hybrid DFT (HSE06) predicts that PdNiBa$_{2}$O$_{6}$ (space group R3) has a volume per atom of 14.5 Å³ per atom.
DFT-PBEsol predicts that NiHf$_{3}$ (space group Cmcm) has a volume per atom of 18.6 Å³ per atom.
DFT (r2SCAN) gives InZnTm (space group P6$_{3}$/mmc) a volume per atom of 22.5 Å³ per atom.
SevenNet-0 (machine-learned potential) gives Ca$_{2}$GeO$_{4}$ (dicalcium germanate) (space group P2$_{1}$/c) a volume per atom of 13.6 Å³ per atom. As measured, Ca2GeO4 (Pnma) has a volume of 14.46 Å³/atom (295 K, diffraction).
DFT (r2SCAN) gives Cr2CN (space group Pmma) a volume per atom of 8.2 Å³ per atom.
DFT (r2SCAN) gives La2Ni2SnSiP2 (space group P4mm) a volume per atom of 20.9 Å³ per atom.
rev-vdW-DF2 gives SnO (space group Pnma) a volume per atom of 19.2 Å³ per atom. In the lab, SnO (P4/nmm) shows a volume of 17.48 Å³/atom (diffraction).
hybrid DFT (HSE06) gives ReUB$_{3}$ (space group P6$_{3}$/mmc) (ε_[11$\bar{2}$0] = +2.4%, uniaxial) a volume per atom of 11.3 Å³ per atom. Experimentally, unstrained ReUB3 (P63/mmc) has a volume of 11.40 Å³/atom (diffraction).
LDA+SOC predicts that PdRb$_{2}$H$_{6}$ (space group Fm$\bar{3}$m) ((001)-plane biaxial strain: +0.5%) has a volume per atom of 15.8 Å³ per atom.
DFT-PBEsol gives Ir$_{3}$Fe (space group Pm$\bar{3}$m) (ε_[001] = +0.8%, uniaxial) a volume per atom of 13.4 Å³ per atom.
DFT (r2SCAN) predicts that Ga$_{2}$Ag$_{2}$ScSr (space group P$\bar{3}$m1) has a volume per atom of 22.2 Å³ per atom.
MACE-MPA-0 (machine-learned potential) predicts that Ga$_{3}$Zn (space group P4/mmm) (remark: doubtful: it relaxed to a cell whose proportions differ from the given one's by over 8%) has a volume per atom of 18.0 Å³ per atom.
DFT (r2SCAN) predicts that RuOsZr$_{8}$ (space group P$\bar{1}$) (ε_[001] = -1.6%, uniaxial) has a volume per atom of 20.6 Å³ per atom.
PET-OMAD-S (machine-learned potential) predicts that Zn$_{8}$S$_{5}$Se$_{2}$Te (space group P3m1) ((0001)-plane biaxial strain: +0.75%) has a volume per atom of 21.2 Å³ per atom.
SOGGA predicts that CaAg6Ge2 (space group P4/mmm) (-1% biaxial strain in the (001) plane) has a volume per atom of 18.1 Å³ per atom.
rev-vdW-DF2 gives VMoReSe$_{5}$Te (space group Cm) a volume per atom of 21.2 Å³ per atom.
DFT (r2SCAN) predicts that Cs2ZnGeSe4 (space group P4/nbm) has a volume per atom of 31.6 Å³ per atom.
rVV10 gives C$_{10}$H$_{12}$N$_{4}$O$_{5}$Te (space group P1) a volume per atom of 9.6 Å³ per atom.
r2SCAN-L predicts that Rh$_{4}$TiMg$_{3}$ (space group P4/mmm) (ε_[001] = +3.6%, uniaxial) has a volume per atom of 15.0 Å³ per atom.
DFT-PBEsol predicts that CaIrO3-type magnesium metagermanate ((001)-plane biaxial strain: +1%) has a volume per atom of 9.4 Å³ per atom. In the lab, unstrained MgGeO3 (C2/c) shows a volume of 10.88 Å³/atom (293 K, diffraction).
DFT-PBEsol gives Ag8CuSn3 (space group P3m1) a volume per atom of 18.6 Å³ per atom.
DFT-PBEsol gives HgSn$_{2}$PbTe$_{4}$ (space group Imma) (ordered Imma structure with 62% unlike-atom pairs) a volume per atom of 30.7 Å³ per atom.
hybrid DFT (HSE06) gives CaCu2In (space group R-3m) a volume per atom of 21.5 Å³ per atom.
rVV10 predicts that C$_{6}$H$_{5}$FN$_{2}$ (space group P$\bar{1}$) has a volume per atom of 10.0 Å³ per atom.
hybrid DFT (HSE06) predicts that CrMoRu$_{2}$N$_{4}$ (space group P$\bar{6}$m2) has a volume per atom of 9.2 Å³ per atom.
PET-OMat-S (machine-learned potential) predicts that In$_{7}$N$_{2}$P$_{5}$ (space group I$\bar{4}$m2) has a volume per atom of 23.1 Å³ per atom.
DFT-PBEsol predicts that Fe$_{3}$Ni$_{4}$Co (space group Cmm2) has a volume per atom of 10.7 Å³ per atom.
rVV10 predicts that IrMnO$_{4}$ (space group P2/m) ((100)-plane biaxial strain: +1%) has a volume per atom of 11.6 Å³ per atom.
PET-OMat-S (machine-learned potential) gives Cu$_{2}$Ni$_{9}$Fe (space group P4/mmm) (ε_[001] = -1.2%, uniaxial) a volume per atom of 10.9 Å³ per atom.
DFT-PBEsol predicts that TiRuBi$_{2}$O$_{6}$ (space group C2/m) (P = 12 GPa) has a volume per atom of 11.5 Å³ per atom.
PET-OMAD-S (machine-learned potential) gives ZnGeSb2 (space group R3m) a volume per atom of 28.2 Å³ per atom.
rigid-ion Morse (force field) predicts that NiAs-type barium monoxide has a volume per atom of 20.9 Å³ per atom.